Simulation summary

| compound | space group | case | functional | remark | result | expt. |
|---|---|---|---|---|---|---|
| Zr2C (dizirconium carbide) | P-31m | - | rVV10 | - | density of states N(E) averaged over approximately EF ± 0.2 eV 1.042 states/eV per atom | - |
| LiBaZnF6 | P312 | - | HSE06 | doubtful: a missing or small moment may come from starting with too little spin, or none | density of states N(E) averaged over approximately EF ± 0.2 eV 0.882 states/eV per atom | - |
| NbTaSi2C4 | P3m1 | [11-20] axis strained uniaxially by -0.8% | PBEsol | - | density of states N(E) averaged over approximately EF ± 0.2 eV 0.381 states/eV per atom; strain energy Es 0.813 meV atom⁻¹; tension-positive uniaxial stress -2.605 GPa | - |
| Mg2HfPt3 | P4/mmm | - | r2SCAN+SOC | - | density of states N(E) averaged over approximately EF ± 0.2 eV 0.335 states/eV per atom | - |
| CrCu5 | Cmmm | - | LDA | not the ground state | density of states N(E) averaged over approximately EF ± 0.2 eV 0.530 states/eV per atom; spin polarisation in the vicinity of the Fermi level 5.63 %; max. atomic spin moment ms 3.029 μB | - |
| Ba2Au2SnAs | P-6m2 | - | TPSS | - | density of states N(E) averaged over approximately EF ± 0.2 eV 0.508 states/eV per atom | - |
| MnPd2In | Fm-3m | at 10 GPa | rVV10+SOC | - | density of states N(E) averaged over approximately EF ± 0.2 eV 0.485 states/eV per atom; max. atomic spin moment ms 3.710 μB; maximum absolute site-resolved orbital moment m_orb 0.014 μB | MnPd2In (Fm-3m) at ambient pressure: ordered moment 4.3 μB (powder, for Mn, neutron diffraction) |
| B19 VPt | - | under uniaxial strain of +4.5% in the [001] direction, other dimensions fixed | HSE06 | - | density of states N(E) averaged over approximately EF ± 0.2 eV 0.845 states/eV per atom; avg. Fermi velocity vF 4.008 10⁵ m/s; strain energy Es 30.38 meV atom⁻¹; tension-positive uniaxial stress 14.59 GPa | - |
| RuRh2In | Fm-3m | - | HSE06 | - | density of states N(E) averaged over approximately EF ± 0.2 eV 0.363 states/eV per atom; spin polarisation in the vicinity of the Fermi level -24.97 %; max. atomic spin moment ms 2.768 μB | - |
| Rh3In2S2 | R-3m | - | r2SCAN | - | density of states N(E) averaged over approximately EF ± 0.2 eV 0.433 states/eV per atom | - |
| Pb2Fe2OS2F2 | I4/mmm | - | r2SCAN | doubtful: the run may have ended in a false, metastable or unconverged electronic or spin state | density of states N(E) averaged over approximately EF ± 0.2 eV 0.229 states/eV per atom; spin polarisation in the vicinity of the Fermi level -99.87 % | - |
| Sc2CH2 | P-3m1 | (0001)-plane biaxial strain: -0.5% | WC | - | density of states N(E) averaged over approximately EF ± 0.2 eV 0.142 states/eV per atom; strain energy Es 0.661 meV atom⁻¹; average in-plane stress (tensile positive) -1.507 GPa | - |
| PtCu | Pm-3m | - | PBEsol | - | density of states N(E) averaged over approximately EF ± 0.2 eV 1.265 states/eV per atom; avg. Fermi velocity vF 2.967 10⁵ m/s | - |
| Rh3Cd2Sb | P-3m1 | in the unit cell of Rh3Zn2Sb | HSE12s+SOC | - | density of states N(E) averaged over approximately EF ± 0.2 eV 0.403 states/eV per atom | - |
| GaAl5 | P-3m1 | - | vdW-DF3-opt2 | - | density of states N(E) averaged over approximately EF ± 0.2 eV 0.394 states/eV per atom | - |
| rhombohedral Bi | R-3m | -1.6% biaxial strain in the (11-20) plane | LDA | - | density of states N(E) averaged over approximately EF ± 0.2 eV 0.091 states/eV per atom | - |
| Si2CGe | P63mc | -2.25% biaxial strain in the (0001) plane, other dimensions held | GFN1-xTB (tight binding) | - | density of states N(E) averaged over approximately EF ± 0.2 eV 0.084 states/eV per atom; strain energy Es 14.30 meV atom⁻¹; average in-plane stress (tensile positive) -6.324 GPa | - |
| LaNi4Cu | F-43m | - | LDA | - | density of states N(E) averaged over approximately EF ± 0.2 eV 1.019 states/eV per atom | - |
| ZrMoZn4 | F-43m | - | AM05 | - | density of states N(E) averaged over approximately EF ± 0.2 eV 0.453 states/eV per atom | - |
| Ti4N | Cmmm | - | LDA (VWN) | - | density of states N(E) averaged over approximately EF ± 0.2 eV 0.756 states/eV per atom | - |
| CaRh3InGe | P-6m2 | - | HSE06 | doubtful | density of states N(E) averaged over approximately EF ± 0.2 eV 0.405 states/eV per atom | - |
| TiVB4 | P6/mmm | - | r2SCAN | - | density of states N(E) averaged over approximately EF ± 0.2 eV 0.307 states/eV per atom; direction-averaged ωp 5.660 eV; intraband plasma energy for polarisation parallel to the basal plane 5.805 eV; Drude plasma energy ħω_p along the c axis 5.359 eV; ρ0λ averaged over transport directions 8.936 10⁻¹⁶ Ω m²; in-plane ρλ product 8.341 10⁻¹⁶ Ω m² | - |
| MnCoPtNi | Pmmm | biaxially strained by +1.5% in the (001) plane, cell otherwise fixed | WC | - | density of states N(E) averaged over approximately EF ± 0.2 eV 1.200 states/eV per atom; avg. Fermi velocity vF 2.738 10⁵ m/s; spin polarisation in the vicinity of the Fermi level -26.57 %; max. atomic spin moment ms 3.360 μB | - |
| Sc4PAsBi2 | P2/m | at 0.5 GPa | MS2 | - | density of states N(E) averaged over approximately EF ± 0.2 eV 0.250 states/eV per atom | - |
| Cu2HgGeS2Te2 | Fmm2 | in the unit cell of Cu2HgSnS2Te2 | r2SCAN | - | density of states N(E) averaged over approximately EF ± 0.2 eV 0.105 states/eV per atom | - |
| ZrV2Ga4 | I4/mmm | - | PBEsol | - | density of states N(E) averaged over approximately EF ± 0.2 eV 0.352 states/eV per atom | - |
| Ta3Mo | P4/nmm | - | r2SCAN | - | density of states N(E) averaged over approximately EF ± 0.2 eV 1.099 states/eV per atom | - |
| BePbSb2 | I-42d | (100)-plane biaxial strain: +2% | r2SCAN-L | - | density of states N(E) averaged over approximately EF ± 0.2 eV 0.122 states/eV per atom; strain energy Es 4.665 meV atom⁻¹; average in-plane stress (tensile positive) 1.242 GPa | - |
| NbNi2Mg | P4/mmm | - | vdW-DF-cx | - | density of states N(E) averaged over approximately EF ± 0.2 eV 0.787 states/eV per atom; avg. Fermi velocity vF 3.065 10⁵ m/s | - |
| Sc3S2 | R-3m | under uniaxial strain of +2.4% in the [0001] direction, other dimensions fixed | SCAN+rVV10 | - | density of states N(E) averaged over approximately EF ± 0.2 eV 0.853 states/eV per atom | - |
| MgSrCu2 | P63/mmc | - | PBEsol | - | density of states N(E) averaged over approximately EF ± 0.2 eV 0.463 states/eV per atom; shear modulus (VRH average) 17.81 GPa; E_Hill 46.92 GPa; C11 83.13 GPa; C12 53.12 GPa; C13 17.78 GPa | - |
| IrZn2Ge | P63/mmc | - | LDA | - | density of states N(E) averaged over approximately EF ± 0.2 eV 0.198 states/eV per atom | - |